Calculated properties

- GaAlBN3 (space group P3m1), at 9 GPa: LAK hole mass (harmonic mean over directions) 0.611 m_e
- rock salt AlN, +3.6% shear strain between [001] and [110]: HSE06@PBE calculated smallest direct gap 6.826 eV; vs observed: AlN (F-43m): smallest direct gap 5.93 eV (film, spectroscopic ellipsometry)
- SrAg2ZrSn2 (space group R3m), +1.6% biaxial strain in the (0001) plane: MACE-MPA-0 (machine-learned potential) energy relative to the unstrained cell 3.923 meV/atom, mean in-plane stress, positive in tension 1.477 GPa
- LiAlHf2O6 (space group P4/mmm): HSE06 calculated band gap 1.04 eV
- rhombohedral Al4C3: RPBE (remark: doubtful: it includes the strain energy of another functional's geometry) formation energy -0.16 eV/atom; vs observed: formation enthalpy -209 kJ/mol (298 K)
- PbSiGe2 (space group R3m), -1% biaxial strain in the (11-20) plane: PET-OMAD-S (machine-learned potential) energy relative to the unstrained cell 1.326 meV/atom, mean in-plane stress, positive in tension -0.860 GPa
- Sb2SeTe2, freestanding sheet: PBE lattice constant a 4.232 Å, mean distance to the nearest neighbour 3.008 Å, height between the outermost atoms 7.095 Å
- MnAuNiIn (space group P-43m): LDA net magnetic moment 0.99 μB/atom
- MgZnO2 (space group R3m), +1.2% biaxial strain in the (0001) plane: r2SCAN lattice constant a 3.266 Å, lattice constant c 15.57 Å, density 4.213 g/cm³, mean distance to the nearest neighbour 1.975 Å, shortest distance from Zn to its first shell of neighbours 1.974 Å, longest distance from Zn to its first shell of neighbours 1.994 Å
- alpha-WB (space group I4_1/amd): r2SCAN volume 10.4 Å³/atom; vs observed: volume 10.27 Å³/atom (diffraction)
- Ni5B (space group I4/mmm): PBE density of states within about 0.2 eV of the Fermi level 1.003 states/eV per atom, spin polarisation near the Fermi level -39.68 %, largest spin moment on one atom 0.457 μB
- GeSi3C4 (space group Pm): PBE density of states within about 0.2 eV of the Fermi level 0.270 states/eV per atom
- TiNbGe2Si2 (space group F222), +1% uniaxial strain along [010]: PET-MAD-S 1.6 (machine-learned potential) energy relative to the unstrained cell 0.992 meV/atom, uniaxial stress, positive in tension 2.049 GPa
- WSeS, sheet, +2.25% uniaxial strain along a shortest lattice vector: HSE06@PBE (remark: doubtful) electron affinity 3.40 eV
- PbGe3 (space group R3m), on the lattice of SnGe3: PBE density of states within about 0.2 eV of the Fermi level 0.142 states/eV per atom
- Ti2C (space group Fd-3m), -1.5% biaxial strain in the (001) plane: GFN1-xTB (tight binding) energy relative to the unstrained cell 5.166 meV/atom, mean in-plane stress, positive in tension -4.866 GPa
- GaAl (space group R-3m), -3% biaxial strain in the (0001) plane, other dimensions held: LDA+SOC density of states within about 0.2 eV of the Fermi level 0.388 states/eV per atom, mean Fermi velocity 14.09 10⁵ m/s
- TiO2 (space group Fd-3m): PBEsol bulk modulus 96 GPa; vs observed: TiO2 (phase not stated): bulk modulus 214 GPa (adiabatic)
- wurtzite GaSb (space group P6_3mc), -1.5% uniaxial strain along [0001]: MACE-MPA-0+D3(BJ) (machine-learned potential) (remark: without LO-TO splitting) highest zone-center phonon frequency 218 cm-1; vs observed: unstrained GaSb (zinc blende, F-43m): highest zone-centre phonon 225.6 cm⁻¹ (Raman scattering)
- LaPd5 (space group P6/mmm): PBE (remark: doubtful: it includes the strain energy of another functional's geometry) formation energy -0.55 eV/atom
- ScTaO4 (space group Cmmm), on the lattice of AlTaO4: PBEsol lowest optical phonon at the zone centre (negative if imaginary) -150.3 cm⁻¹, mean electronic relative permittivity 5.384, long-wavelength refractive index (mean over directions) 2.320
- HfSn3S8 (space group P2/m), +1% biaxial strain in the (001) plane: r²SCAN+rVV10 calculated band gap 0.30 eV
- rock salt GeSe (space group Fm-3m): LDA longitudinal speed of sound in a polycrystal 4.880 km/s, transverse speed of sound in a polycrystal 3.011 km/s, elastic Debye temperature 358.4 K
- Hg4SeS3 (space group P-43m): PBEsol bulk modulus 58 GPa